Computed values

Formula & System & Method & Atomic volume [Å³/atom] & experimental value \\
\hline
rutile O2Os & under 10 GPa pressure & DFT-LDA & 10 & O2Os (P42/mnm) at ambient pressure: volume = 10.75 Å³/atom (diffraction) \\